DFT results

Calculations on thallium antimony telluride (TlSbTe2) [R-3m, #166] with r2SCAN+rVV10 yield a mean atomic volume of 33.3 A^3/atom. As measured, TlSbTe2 (R-3m) has a volume of 32.93 Å³/atom (diffraction).
Calculations on Sc2NiOs3 [R-3m] with r2SCAN yield a mass density of 12.62 g/cm³, a signed distance to the hull of all other phases (positive above) of -6 meV/atom, a cohesive energy of 6.62 eV per atom and a N(EF) of 0.49 per eV per atom.